Simulation summary

DFT (PBE) gives 2H-Ge a lattice constant a of 4.058 Å, a cell parameter along the c axis of 6.686 Å, a mass per unit volume of 5.059 g/cc and an avg. NN distance r_NN of 2.489 Å. In experiments on Ge (P63/mmc), a = 3.986, c = 6.577 Å (nanostructure, synchrotron X-ray diffraction). In experiments on Ge (fcc, Fd-3m), the density is 5.32 g/cm³ (293 K).
DFT (PBE) gives alpha-Ge3N4 a lattice constant a of 8.297 Å, a cell parameter along the c axis of 6.000 Å, a mass per unit volume of 5.087 g/cc, an avg. NN distance r_NN of 1.850 Å, a d_min(Ge–first shell) of 1.843 Å and a distance from Ge to its farthest first-shell neighbor of 1.867 Å. As measured, it has a = 8.202, c = 5.941 Å (powder) and a density of 5.25 g/cm³ (α).
r2SCAN meta-GGA gives Hf3MoN6WZr (R3) (+2.4% equibiaxial strain in (0001)) a lattice constant a of 5.341 Å, a cell parameter along the c axis of 17.08 Å, a mass per unit volume of 11.69 g/cc, an avg. NN distance r_NN of 2.248 Å, a d_min(W–first shell) of 2.220 Å and a distance from W to its farthest first-shell neighbor of 2.274 Å.
r2SCAN meta-GGA gives AlBi2O6Ti (P4/mmm) (at 6 GPa) a lattice constant a of 3.830 Å, a cell parameter along the c axis of 7.625 Å, a mass per unit volume of 8.741 g/cc, an avg. NN distance r_NN of 2.037 Å, a d_min(Al–first shell) of 1.850 Å and a distance from Al to its farthest first-shell neighbor of 1.915 Å.
DFT (PBE) gives AlGa2P3 (I-4m2) (-1.6% equibiaxial strain in (001)) a lattice constant a of 3.833 Å, a cell parameter along the c axis of 16.73 Å, a mass per unit volume of 3.505 g/cc, an avg. NN distance r_NN of 2.368 Å, a d_min(P–first shell) of 2.368 Å and a distance from P to its farthest first-shell neighbor of 2.373 Å.
r²SCAN+D3(BJ) gives GeO3Sn (C2/m) (+0.75% equibiaxial strain in (001)) a lattice constant a of 14.13 Å, a b of 2.995 Å, a cell parameter along the c axis of 7.521 Å, a mass per unit volume of 5.800 g/cc, an avg. NN distance r_NN of 1.927 Å and a d_min(Sn–first shell) of 2.100 Å.
DFT (PBEsol) predicts that C2HfSi (P3m1) has a lattice constant a of 3.304 Å, a cell parameter along the c axis of 10.95 Å, a mass per unit volume of 7.398 g/cc and an avg. NN distance r_NN of 1.971 Å.
DFT (PBE) predicts that BrI2K3 (P-3m1) has a lattice constant a of 4.948 Å, a cell parameter along the c axis of 12.16 Å, a mass per unit volume of 2.904 g/cc and an avg. NN distance r_NN of 3.479 Å.
DFT (PBEsol) predicts that SbSeTh (P4/nmm) has a lattice constant a of 4.231 Å, a cell parameter along the c axis of 8.647 Å, a mass per unit volume of 9.285 g/cc and an avg. NN distance r_NN of 2.995 Å.
DFT (PBEsol) gives Pt2Mo-type MoNi2 (-1% equibiaxial strain in (001)) a lattice constant a of 2.564 Å, a b of 3.577 Å, a cell parameter along the c axis of 7.677 Å, a mass per unit volume of 10.06 g/cc, an avg. NN distance r_NN of 2.526 Å and a d_min(Ni–first shell) of 2.522 Å.
DFT (PBE) predicts that Co3PdSi8 (Cmmm) (at 4 GPa) has a lattice constant a of 7.623 Å, a b of 10.99 Å, a cell parameter along the c axis of 3.789 Å, a mass per unit volume of 5.311 g/cc, an avg. NN distance r_NN of 2.305 Å and an average distance from the Pd site to its 8 nearest neighbors of 2.454 Å.
DFT (PBEsol) predicts that hexagonal Na3Sb has a lattice constant a of 5.304 Å, a cell parameter along the c axis of 9.430 Å, a mass per unit volume of 2.757 g/cc, an avg. NN distance r_NN of 3.100 Å, a d_min(Na–first shell) of 3.062 Å and a distance from Na to its farthest first-shell neighbor of 3.445 Å. Experiment gives Na3Sb (P63/mmc) a = 5.355, c = 9.496 Å (Na3As type) and a density of 2.67 g/cm³ (hexagonal, calculated from crystal structure).
r2SCAN meta-GGA gives AlGa2In3Sb6 (Cm) a lattice constant a of 19.56 Å, a b of 4.497 Å, a cell parameter along the c axis of 8.992 Å, a mass per unit volume of 5.357 g/cc, an avg. NN distance r_NN of 2.720 Å and a β (conventional cell) of 103.3 degrees.
DFT (PBEsol) gives FeNi6Pt (Fm-3m) a lattice constant a of 7.101 Å, a mass per unit volume of 11.19 g/cc and an avg. NN distance r_NN of 2.511 Å.
DFT (PBEsol) gives Al2AsGaP2 (P3m1) a lattice constant a of 3.913 Å, a cell parameter along the c axis of 9.579 Å, a mass per unit volume of 3.406 g/cc and an avg. NN distance r_NN of 2.379 Å.
DFT-LDA gives BLiS2 (P3m1) (ε_[0001] = +1%, uniaxial) a lattice constant a of 3.284 Å, a cell parameter along the c axis of 6.188 Å, a mass per unit volume of 2.353 g/cc, an avg. NN distance r_NN of 1.949 Å, a d_min(B–first shell) of 1.756 Å and a distance from B to its farthest first-shell neighbor of 1.756 Å.
DFT (PBE) gives Ge9Si6Sn (P3m1) (ε_[0001] = -0.5%, uniaxial) a lattice constant a of 4.027 Å, a cell parameter along the c axis of 26.31 Å, a mass per unit volume of 4.228 g/cc, an avg. NN distance r_NN of 2.445 Å, a d_min(Ge–first shell) of 2.398 Å and a distance from Ge to its farthest first-shell neighbor of 2.567 Å.
DFT (PBE) predicts that CdO2Zn (P3m1) (+4.5% equibiaxial strain in (0001)) has a lattice constant a of 3.585 Å, a cell parameter along the c axis of 5.417 Å, a mass per unit volume of 5.779 g/cc, an avg. NN distance r_NN of 2.068 Å, a d_min(Cd–first shell) of 2.190 Å and a distance from Cd to its farthest first-shell neighbor of 2.251 Å.
PBE+D3(BJ) predicts that MoS4W (Pm) has a lattice constant a of 5.685 Å, a b of 3.186 Å, a cell parameter along the c axis of 11.74 Å, a mass per unit volume of 6.409 g/cc, an avg. NN distance r_NN of 2.409 Å and a β (conventional cell) of 96.24 degrees.
DFT (PBEsol) gives AlAs2In6P5 (R3m) (-1.5% equibiaxial strain in (0001)) a lattice constant a of 4.090 Å, a cell parameter along the c axis of 72.00 Å, a mass per unit volume of 4.875 g/cc, an avg. NN distance r_NN of 2.511 Å, a d_min(In–first shell) of 2.522 Å and a distance from In to its farthest first-shell neighbor of 2.619 Å.
DFT-LDA gives AgAuNi4Sn4 (Pm) (ε_[010] = +2.4%, uniaxial) a lattice constant a of 5.212 Å, a b of 4.314 Å, a cell parameter along the c axis of 7.231 Å, a mass per unit volume of 10.36 g/cc, an avg. NN distance r_NN of 2.538 Å and a d_min(Ni–first shell) of 2.460 Å.
DFT (PBEsol) predicts that Ag2NiSn (P4/nmm) has a lattice constant a of 4.215 Å, a cell parameter along the c axis of 7.259 Å, a mass per unit volume of 10.12 g/cc and an avg. NN distance r_NN of 2.692 Å.
DFT (PBEsol) predicts that Co6NbTa (P-6m2) has a lattice constant a of 5.098 Å, a cell parameter along the c axis of 4.093 Å, a mass per unit volume of 11.31 g/cc, an avg. NN distance r_NN of 2.448 Å, a d_min(Nb–first shell) of 2.550 Å and a distance from Nb to its farthest first-shell neighbor of 2.566 Å.
DFT (PBEsol) predicts that Mg2ZnO3 (C2/m) has a lattice constant a of 9.477 Å, a b of 4.230 Å, a cell parameter along the c axis of 5.983 Å, a mass per unit volume of 4.733 g/cc, an avg. NN distance r_NN of 2.098 Å and a β (conventional cell) of 108.6 degrees.
DFT (PBE) gives GeO4Si (C2221) (ε_[001] = -1%, uniaxial) a lattice constant a of 7.188 Å, a b of 7.197 Å, a cell parameter along the c axis of 7.042 Å, a mass per unit volume of 3.003 g/cc, a d_min(Si–first shell) of 1.635 Å and a distance from Si to its farthest first-shell neighbor of 1.637 Å.
DFT (PBE) predicts that O6Pb2TiZr (Pmm2) (-2.25% equibiaxial strain in (100)) has a lattice constant a of 4.139 Å, a b of 5.646 Å, a cell parameter along the c axis of 5.809 Å, a mass per unit volume of 7.945 g/cc, an avg. NN distance r_NN of 2.059 Å and a d_min(Pb–first shell) of 2.380 Å.
DFT (PBEsol) gives quartz (O2Si) (P3221) (+2.4% equibiaxial strain in (0001)) a lattice constant a of 5.077 Å, a cell parameter along the c axis of 5.435 Å, a mass per unit volume of 2.467 g/cc, an avg. NN distance r_NN of 1.622 Å, a d_min(O–first shell) of 1.622 Å and a distance from O to its farthest first-shell neighbor of 1.624 Å. When unstrained O2Si (quartz, P3121) is measured, a = 4.91, c = 5.394 Å. When unstrained O2Si (α-quartz (low quartz), P3121) is measured, the density is 2.65 g/cm³.
DFT (PBEsol) gives WZ AsIn a lattice constant a of 4.298 Å, a cell parameter along the c axis of 7.063 Å, a mass per unit volume of 5.578 g/cc, an avg. NN distance r_NN of 2.635 Å, a d_min(As–first shell) of 2.635 Å and a distance from As to its farthest first-shell neighbor of 2.644 Å. In the lab, it shows a = 4.274 Å (wurtzite). In the lab, AsIn (cubic, F-43m) shows a density of 5.667 g/cm³ (300 K).
DFT (PBEsol) predicts that O6SnSr2Ta (P4/mmm) has a lattice constant a of 4.063 Å, a cell parameter along the c axis of 8.210 Å, a mass per unit volume of 6.996 g/cc and an avg. NN distance r_NN of 2.185 Å.
DFT (PBE) gives P2Zr (Pnma) (ε_[010] = +2%, uniaxial) a lattice constant a of 6.475 Å, a b of 3.591 Å, a cell parameter along the c axis of 8.768 Å, a mass per unit volume of 4.991 g/cc, an avg. NN distance r_NN of 2.610 Å and a d_min(Zr–first shell) of 2.711 Å. In the lab, P2Zr (Pnma) shows a = 6.505, b = 3.517, c = 8.757 Å (diffraction, on the paper's own axes). In the lab, unstrained P2Zr (Pnma) shows a density of 5.098 g/cm³ (X-ray).
DFT (PBE) predicts that fcc Cu has a lattice constant a of 3.635 Å, a mass per unit volume of 8.790 g/cc and an avg. NN distance r_NN of 2.570 Å. Experiment gives it a = 3.61 Å (fcc, 298 K) and a density of 8.933 g/cm³ (polycrystal, drawn wire).
DFT (PBE) gives Ba2LaNbO6 (C2/m) (+3% uniaxial strain along [001]) a lattice constant a of 10.66 Å, a b of 6.058 Å, a cell parameter along the c axis of 6.389 Å, a mass per unit volume of 5.998 g/cc, an avg. NN distance r_NN of 2.210 Å and a d_min(Ba–first shell) of 2.771 Å.